GGA-PBEsol run on VNbO₄ in No. 65, collinear AFM, moments changing sign from one (110) plane to the next finished: magnetic moment per atom = 0.0 μB/atom
r²SCAN run on GeBr4 in P21/c, +4.5% biaxial strain in the (001) plane finished: calculated minimum direct band gap = 3.435 eV
GGA-PBE run on Ti₅SnAs₆ in No. 12 finished: calculated density = 5.978 g/cm³, average distance from each atom to its closest neighbor = 2.606 angstrom, unit-cell parameter a = 19.42 angstrom, b-axis lattice constant = 3.686 angstrom, c-axis lattice parameter = 6.667 angstrom, β (conventional cell) = 109.9 deg
optB88-vdW run on MoP₂ in No. 12, under +3.38% shear between [010] and [001] finished: D(E) averaged from about 0.2 eV below to about 0.2 eV above E_F = 0.237 states/eV per atom
WC run on PtNiGeSi in No. 6, pressure: 15 GPa finished: D(E) averaged from about 0.2 eV below to about 0.2 eV above E_F = 0.316 states/eV per atom
rigid-ion Morse (force field) run on ScAlO₃ in No. 161, -1.2% uniaxial strain parallel to [0001] finished: mean atomic volume = 10 Å^3/atom; vs experimental value: unstrained ScAlO3 (Pnma): volume = 9.30 Å³/atom (diffraction)
MACE-MPA-0+D3(BJ) (machine-learned potential) run on Bi₃GaO₆ in No. 146 finished: modulus of rigidity (Hill average) = 17.37 GPa, Hill-averaged Young's modulus = 48.99 GPa, C11 = 159.6 GPa, C12 = 132.1 GPa, C13 = 63.37 GPa, C33 = 83.87 GPa
r²SCAN+D3(BJ) run on Pt₂TeSe₃ in No. 10, (001) biaxial strain, ε = +1% (remark: doubtful) finished: D(E) averaged from about 0.4 eV below to about 0.4 eV above E_F = 0.242 states/eV per atom
LDA run on SrPbTi₂O₆ in No. 25 finished: calculated band-gap energy = 2.2 eV; vs experimental value: Pb0.5Sr0.5TiO3 (alloy): optical gap = 3.55 eV (film)
GGA-PBEsol run on TaNbN2 in P-6, -1.5% biaxial strain in the (0001) plane, other dimensions held finished: energy relative to the unstrained structure = 12.60 meV atom⁻¹, ⟨σ_∥⟩ (tension positive) = -11.98 GPa
r²SCAN run on SnSiGeO₆ in No. 1, (001) biaxial strain, ε = -4.5% finished: first-shell Ge bond distance (max.) = 1.753 angstrom, out-of-plane strain normal to (001) = 2.347 %
PBE0 run on MgCd₃S₂Te₂ in No. 156 finished: calculated band-gap energy = 1.7 eV
GGA-PBE run on LaBr₂, ultrathin sheet, under an in-plane biaxial strain of +2% finished: average distance from each atom to its closest neighbor = 3.076 angstrom, vertical distance between the top and bottom atoms = 3.739 angstrom, shortest center-to-vertex distance in the La coordination polyhedron = 3.076 angstrom, first-shell La bond distance (max.) = 3.076 angstrom
GW (G0W0 from PBEsol) run on HfZrO₄ in No. 115, pressure: 3 GPa finished: calculated band-gap energy = 6.0 eV
GGA-PBEsol run on HfZrTi₂O₈ in No. 21, +1% uniaxial strain parallel to [010] finished: mean atomic volume = 13 Å^3/atom
PBEsol+D3(BJ) run on In2GaAs3 in P63mc, -1% biaxial strain in the (0001) plane finished: mean atomic volume = 25 Å^3/atom
SCAN run on TaSbO₅ in No. 65, pressure: 5 GPa finished: calculated minimum direct band gap = 0.932 eV
MACE-MPA-0 (machine-learned potential) run on AgScSe₂ in No. 141 finished: lowest optical phonon frequency at Γ (imaginary shown as negative) = -32.14 cm-1
revPBE run on Hg₂TeS in No. 166, in the unit cell of Pb₂TeS finished: calculated band-gap energy = 0.0 eV
GGA-PBEsol run on alpha-FeF₃ (remark: doubtful) finished: hole eff. mass (directional harmonic avg.) = 1.297 mₑ
GGA-PBEsol run on Heusler LiAg₂Sn finished: D(E) averaged from about 0.2 eV below to about 0.2 eV above E_F = 0.228 states/eV per atom, Fermi-surface average of v_F = 12.15 10⁵ m/s, modulus of rigidity (Hill average) = 21.17 GPa, Hill-averaged Young's modulus = 58.04 GPa, C11 = 82.34 GPa, C12 = 71.28 GPa
GGA-PBEsol run on In4NP2As in Amm2, at 8 GPa (remark: doubtful: the result may have an error that comes from the set-up or the analysis) finished: mean radius of the first coordination shell around the indium site = 2.326 angstrom
LDA run on ClF3 in Cmc21 (remark: doubtful: this method may have relaxed the cell to another structure than the given one) finished: hole eff. mass (directional harmonic avg.) = 1.996 mₑ
GGA-PBE run on BeSO4 in I-4, at 8 GPa (remark: without LO-TO splitting) finished: highest optical phonon frequency at Γ = 1089 cm-1
GGA-PBEsol run on HfVS₄, ultrathin sheet, uniaxial strain of +1.6% in the sheet plane, transverse to the shortest primitive vector, no Poisson relaxation finished: magnetic moment per atom = 0.2 μB/atom
LDA run on CdHgS₂ in No. 156, (0001) biaxial strain, ε = -0.75% finished: calculated band-gap energy = 0.3 eV
MACE-MPA-0 (machine-learned potential) run on Au₂SnBi in No. 187 finished: modulus of rigidity (Hill average) = 12.24 GPa, Hill-averaged Young's modulus = 34.62 GPa, C11 = 81.19 GPa, C12 = 65.08 GPa, C13 = 56.64 GPa, C33 = 88.79 GPa
GGA-PBEsol run on SiGe₅N₈ in No. 6, (010) biaxial strain, ε = +0.75% finished: energy relative to the unstrained structure = 1.520 meV atom⁻¹, ⟨σ_∥⟩ (tension positive) = 3.167 GPa
GGA-PBE run on Mo₂SSe₃, ultrathin sheet finished: hole eff. mass (directional harmonic avg.) = 0.597 mₑ
revPBE run on Si₄CGe₃ in No. 38, +1% uniaxial strain parallel to [010] finished: D(E) averaged from about 0.2 eV below to about 0.2 eV above E_F = 0.116 states/eV per atom
HSE run on IrCo₃Si₄ in No. 146, under +3% shear between [0001] and [11̄00] (remark: doubtful: the step to a band edge, which was taken from another method's bands, may not hold here) finished: calculated band-gap energy = 0.2 eV
GW (G0W0 from PBE) run on Y2Ge2O5 in P-3m1 finished: calculated minimum direct band gap = 1.367 eV